First-principles data

compound & symmetry & case & method & remark & volume per atom [Å³ per atom] & expt. \\
\hline
tetragonal BaZnAl3 & I4mm & - & PBEsol & - & 22.0 & - \\
orthorhombic Sc4As3S & Cmmm & - & r2SCAN & - & 19.8 & - \\
AuSbS2 & Pm & - & HSE06+D3 & - & 27.9 & - \\
CaCuRuSi2 & I-4m2 & - & HSE06 & - & 16.4 & - \\
tetragonal Si7C & P-4m2 & biaxially strained by -0.8% in the (110) plane & Tersoff (force field) & - & 17.0 & - \\
tetragonal MgB2GeN4 & I-42m & at 8 gigapascals & TM & - & 8.2 & - \\
Zn5STe4 & I-4m2 & - & Stillinger-Weber (force field) & - & 26.6 & - \\
tetragonal ZrMoSi6 & P4/mmm & - & HSE06 & - & 14.6 & - \\
cubic Lu2Si2O7 & Fd-3m & - & r²SCAN+rVV10 & - & 9.7 & Lu2Si2O7 (C2/m): volume 12.51 Å³/atom (293 K, diffraction) \\
tetragonal Ti2CoAl3 & P4/mmm & - & PBEsol & - & 14.3 & - \\
monoclinic Ag2SiTe3 & C2/c & - & r2SCAN & - & 31.9 & - \\
orthorhombic MnFeInGa & Pmmm & biaxially strained by -1% in the (010) plane & optB88-vdW & - & 14.8 & - \\
NaLi2AcP2 & P-3m1 & -3% biaxial strain in the (0001) plane & MACE-MPA-0 (machine-learned potential) & - & 19.9 & - \\
monoclinic Al2BiAsTe4 & P2/m & - & PBEsol & - & 26.5 & - \\
MgLa2SiO6 & I4/m & +2.4% biaxial strain in the (001) plane & MACE-MPA-0 (machine-learned potential) & - & 11.6 & - \\
CaZrN2 & R-3m & at 12 GPa & r2SCAN & - & 12.6 & - \\
Sc2In3Ga3N8 & P3m1 & - & PET-MAD-S 1.6 (machine-learned potential) & - & 13.7 & - \\
cubic BaSrAgBi & F-43m & at 2 gigapascals & GAM & - & 35.6 & - \\
hexagonal Pd3Al & P63/mmc & - & HSE06 & - & 14.6 & - \\
monoclinic CsRbThPbS4 & P2/m & - & MS0 & - & 31.3 & - \\
tetragonal CaAl2S4 & I422 & - & PBEsol & - & 21.2 & - \\
Ca2ScRuO6 & Fm-3m & - & r2SCAN & not the ground state & 12.3 & - \\
trigonal PtAl3 & P-3m1 & - & PET-OMat-S (machine-learned potential) & - & 16.1 & - \\
triclinic Fe4AsP3Te4 & P1 & - & MACE-MPA-0 (machine-learned potential) & - & 16.7 & - \\